Calculated properties

Crystal; Space group; System; measured; Method; Remark; Result
La₂PtAuAl₆; Cm; -; -; SevenNet-0 (machine-learned potential); -; volume 21 Å³/atom
InVO₄; P4̄2₁m; -; InVO4 (Cmcm): volume = 13.53 Å³/atom (diffraction); DFT (PBEsol); -; volume 11 Å³/atom
BaHI; P4/nmm; -; -; HSE06 hybrid DFT; -; calculated smallest direct gap 3.826 eV
MnMoSi₂; P2₁; -; -; MACE-MPA-0 (machine-learned potential); -; lowest optical phonon at the zone centre (negative if imaginary) 131.6 cm⁻¹
Sn₃Si₃N₈; Pm; -; -; r2SCAN meta-GGA; doubtful; hole mass (harmonic mean over directions) 2.191 m_e
TaVSe₅; I4mm; -; -; r2SCAN meta-GGA; doubtful: it includes the strain energy of another functional's geometry; formation energy -0.3 eV/atom
hexagonal FeGe; -; -; FeGe (B20, P213): saturation moment per atom = 0.5 μB (bulk, field-saturated helimagnet); optB88-vdW; -; magnetic moment 0.7 μB/atom
SiGe; P6₃/mmc; -; -; DFT (PBEsol); -; "density of states within about 0.2 eV of the Fermi level 0.346 states/eV per atom; mean Fermi velocity 11.72 10⁵ m/s; energy relative to the I-4m2 structure 46.86 meV/atom"
Ta2NbC3; P-62m; on the lattice of Ta2NbN3; -; r2SCAN meta-GGA; -; "mean distance to the nearest neighbour 2.127 Å; mean distance from the C site to its 5 nearest neighbours 2.143 Å"
CdZn₃S₂Te₂; Cmm2; -1% biaxial strain in the (010) plane; -; r2SCAN meta-GGA; -; volume 25 Å³/atom
orthorhombic ZnGeN₂; Pna2₁; -1.5% biaxial strain in the (001) plane; -; revPBE; -; hole mass (harmonic mean over directions) 0.495 m_e
Al₂Cu; I4/mmm; at 12 GPa; -; EAM (force field); -; lowest optical phonon at the zone centre (negative if imaginary) 215.0 cm⁻¹
TiHf₂NbO₈; P2; -; -; MACE-MPA-0 (machine-learned potential); -; bulk modulus 149 GPa
CuSn₂ZnO₄; P4mm; -; -; rev-vdW-DF2; -; volume 17 Å³/atom
Ba3ZrRu2O9; P63/mmc; -3.6% biaxial strain in the (0001) plane; -; PET-OMAD-S (machine-learned potential); -; "energy relative to the unstrained cell 29.39 meV/atom; mean in-plane stress, positive in tension -10.13 GPa"
Mn₃SnN; R3̄m; at 16 GPa; Mn3SnN (Pm-3m) at ambient pressure: ordered moment = 2.5 μB (powder, for Mn, 250 K, neutron diffraction); DFT-LDA; -; "density of states within about 0.4 eV of the Fermi level 0.967 states/eV per atom; largest spin moment on one atom 0.890 μB"